Simulation summary

DFT-r2SCAN gives Cs2(AsF6)Cl (space group R-3m, rhombohedral) a volume of 23 Å³ per atom.
DFT-r2SCAN predicts that Zr2Rh5Ga (space group Pbam, orthorhombic) has a volume of 15 Å³ per atom.
DFT-r2SCAN gives Ag14InBi (space group P4/mmm, tetragonal) a volume of 18 Å³ per atom.
DFT-r2SCAN predicts that ScCoAl2 (space group Pnma, orthorhombic) has a volume of 16 Å³ per atom.
DFT-r2SCAN gives Ni2AuSn2Sb2 (space group R-3m, rhombohedral) a volume of 20 Å³ per atom.
r²SCAN+U predicts that TlBaMoF6 (space group P-31c, trigonal) has a volume of 18 Å³ per atom.
r²SCAN+rVV10 predicts that Ba2CaPo3 (space group P-3m1) has a volume of 42 Å³ per atom.
DFT-r2SCAN predicts that Fe2ZnAl (space group P4/mmm, tetragonal) has a volume of 13 Å³ per atom.
DFT-r2SCAN predicts that Ba3CaNi (space group Pm-3m, cubic) has a volume of 48 Å³ per atom.
DFT-r2SCAN gives Ru6Al5P (space group Immm) a volume of 13 Å³ per atom.
r²SCAN+rVV10 gives Ba2In3Bi4 (space group Cmce, orthorhombic) a volume of 33 Å³ per atom.
DFT-r2SCAN gives KLiCd3O4 (space group Cm, monoclinic) a volume of 15 Å³ per atom.
DFT-r2SCAN gives Cs3Ba(AsO4)2 (space group C2/m, monoclinic) a volume of 21 Å³ per atom.
DFT-r2SCAN predicts that La2ZnGe3 (space group Fmmm, orthorhombic) has a volume of 23 Å³ per atom.
DFT-r2SCAN gives Y6Rh5Au (space group Cmmm, orthorhombic) a volume of 20 Å³ per atom.
DFT-r2SCAN predicts that MnAs4 (space group C2/m, monoclinic) has a volume of 22 Å³ per atom.
DFT-r2SCAN predicts that Y2Au6Zn (space group P-3m1, trigonal) has a volume of 20 Å³ per atom.
r²SCAN+rVV10 predicts that C10H16O2 (space group P2_1, monoclinic) has a volume of 8 Å³ per atom.
DFT-r2SCAN gives Li2MgPuSe4 (space group P2/m, monoclinic) a volume of 22 Å³ per atom.
r²SCAN+rVV10 gives Ra4SrBr10 (space group I4/m, tetragonal) a volume of 39 Å³ per atom.
DFT-r2SCAN predicts that Bi2ZnTiO6 (space group I4mm, tetragonal) has a volume of 13 Å³ per atom.
DFT-r2SCAN predicts that VAl (space group P2_1/m, monoclinic) has a volume of 15 Å³ per atom.
DFT-r2SCAN gives AgGa (space group Pmmn, orthorhombic) a volume of 17 Å³ per atom. Measurements on AgGa (Pm-3m) find a volume of 15.94 Å³/atom (diffraction).
DFT-r2SCAN gives Tb3SbO7 (space group Cmcm, orthorhombic) a volume of 13 Å³ per atom.